Simulation summary

HfO2 (space group Pca21) | PBE | energy relative to the P21/c structure 26.37 meV/atom
Pt2CoNiAl4 (space group P4/mmm, #123) | PBEsol | volume 13 Å³ per atom
NaGaBiI (space group P63mc, #186) | PBE | density of states within about 0.2 eV of the Fermi level 0.627 states/eV per atom
matlockite (PbFCl), at 4 GPa | PBE | calculated band gap 3.5 eV; vs experimental value: PbFCl (P4/nmm) at ambient pressure: optical gap 4.59 eV (single crystal, transmission edge)